Simulation summary

Task: estimate the SevenNet-0+D3(BJ) (machine-learned potential) result for LaGaOSe2 (Aem2).
Answer: average volume per atom 21.1 Å³/atom

Task: estimate the SCAN result for ZrTiNi4Si4 (Cmmm).
Answer: average volume per atom 13.0 Å³/atom

Q: What does GGA-PBEsol give for Rb2VCl3F (Immm) (uniaxial strain ε = +1.6% along [001]) (remark: not the ground state)?
A: The average volume per atom is 24.5 Å³/atom.

Task: estimate the r²SCAN+rVV10 result for BeAg2TiS4 (I-42m).
Answer: average volume per atom 20.0 Å³/atom

Q: What does r²SCAN give for CuPd5As (P4/mmm)?
A: The average volume per atom is 15.2 Å³/atom.

Task: estimate the rev-vdW-DF2 result for ordered In0.8Ga0.2As (I-4).
Answer: average volume per atom 28.4 Å³/atom

Task: estimate the LAK result for ordered AlP0.25As0.75 (Amm2).
Answer: average volume per atom 22.8 Å³/atom

Q: What does HSE give for Ba2CaSrNb2O9 (P-3m1)?
A: The average volume per atom is 15.2 Å³/atom.

Q: What does r²SCAN give for Ta4Cr3 (P6/mmm) (uniaxial strain ε = +3.6% along [0001])?
A: The average volume per atom is 15.6 Å³/atom.

Task: estimate the optB88-vdW result for CaPdAlSi2 (I-4m2) ((100)-plane biaxial strain: +3.6%).
Answer: average volume per atom 18.6 Å³/atom

Task: estimate the AM05 result for rock-salt TiC (Fm-3m) (uniaxial strain ε = +0.75% along [001]).
Answer: average volume per atom 9.9 Å³/atom
Experimentally, unstrained TiC (Fm-3m) has a volume of 10.13 Å³/atom (diffraction).

Task: estimate the r²SCAN+D3(BJ) result for Ge3Sn2S5Se5 (P3m1).
Answer: average volume per atom 22.6 Å³/atom